First-principles data

(112̄6) Lu₃Fe₇Co₂ surface (R3̄m, rhombohedral) by r²SCAN → surface formation energy 1.9 J m⁻²
NiZrO3 (R-3) by r2SCAN+U → V/N 11 A^3/atom
MnNbOF₅·4H₂O (P2₁, monoclinic) by r2SCAN+U+rVV10 → shear modulus 16 GPa, Young's modulus (Y) 37 GPa
orthorhombic MgGeN₂ by evGW0 from r2SCAN → Eg^dir (evGW₀) 4.87 eV [experiment: MgGeN2 (Pna21): band gap 4.28 eV (film, optical transmittance)]
(010) Mn₂Pt₅Ge surface (Pbam, orthorhombic) by r²SCAN → work function φ 5.0 eV
AgHg₂BS₄ (I4̄, tetragonal) by r2SCAN+rVV10 → shear modulus 18 GPa, Young's modulus (Y) 51 GPa
SrMg₁₅B₁₄₄N₁₆ (R3m, rhombohedral) by r²SCAN → theoretical density 2.66 g/cm³, energy relative to the most stable decomposition products 7 meV atom⁻¹, energy of cohesion 6.09 eV per atom
Sm2Cd3Sn3 (Pmmm) by r2SCAN+rVV10 → ΔHf -0.5 eV per atom